Simulation summary

Ag₅Rh₂F₁₂ (space group C2/m, #12) by DFT (r2SCAN) -> bulk modulus B_0 59 GPa
Ca3CrTa3N8 (space group R-3m) by DFT (r2SCAN) -> bulk modulus B_0 185 GPa
Pt₂Ga₂O₇ (space group Fd3̄m, #227) by DFT (r2SCAN) -> bulk modulus B_0 225 GPa
TiNi₅ (space group Cmmm, #65) by DFT (r2SCAN) -> bulk modulus B_0 208 GPa
SrMg₄Pt₂ (space group P4₂/mnm, #136) by DFT (r2SCAN) -> bulk modulus B_0 65 GPa
HfTaFe₂ (space group P4/mmm, #123) by DFT (r2SCAN) -> bulk modulus B_0 185 GPa
La2AlTe (space group Cmcm) by r²SCAN+rVV10 -> bulk modulus B_0 55 GPa
Ta₃S₄ (space group P6₃/m, #176) by DFT (r2SCAN) -> bulk modulus B_0 103 GPa
Rh₂Pt (space group Pnma, #62) by DFT (r2SCAN) -> bulk modulus B_0 281 GPa [experimental value: Rh0.66Pt0.33 (fcc solid solution, Fm-3m): bulk modulus 259 GPa (300 K, synchrotron XRD in diamond anvil cell)]
CuSbF₇ (space group Imma, #74) by DFT (r2SCAN) -> bulk modulus B_0 18 GPa
BaPd5Ge2 (space group Immm) by DFT (r2SCAN) -> bulk modulus B_0 96 GPa
LaScIr₄ (space group F4̄3m, #216) by DFT (r2SCAN) -> bulk modulus B_0 205 GPa
MnFeSi (space group P3m1, #156) by DFT (r2SCAN) -> bulk modulus B_0 178 GPa
SmTiO₃Cl (space group C2/m, #12) by DFT (r2SCAN) -> bulk modulus B_0 96 GPa
CsN₃O₄ (space group Pca2₁, #29) by DFT (r2SCAN) -> bulk modulus B_0 14 GPa
Sr₂YNi₂AlO₇ (space group Ima2, #46) by r²SCAN+U -> bulk modulus B_0 119 GPa
Ba₃LaO₄ (space group C2/m, #12) by DFT (r2SCAN) -> bulk modulus B_0 84 GPa
Cr4GeS8 (space group F-43m) by DFT (r2SCAN) -> bulk modulus B_0 63 GPa
VRh6Sn (space group P4/mmm) by DFT (r2SCAN) -> bulk modulus B_0 246 GPa
SrCuIn5 (space group P4/mmm) by DFT (r2SCAN) -> bulk modulus B_0 47 GPa
Ag₄ZnAl₇ (space group P3̄m1, #164) by DFT (r2SCAN) -> bulk modulus B_0 98 GPa
SnTeSe₄ (space group P2/m, #10) by r²SCAN+rVV10 -> bulk modulus B_0 29 GPa
HfAsS (space group Immm, #71) by DFT (r2SCAN) -> bulk modulus B_0 113 GPa
SrNiAl4Si2 (space group P4/mmm) by DFT (r2SCAN) -> bulk modulus B_0 92 GPa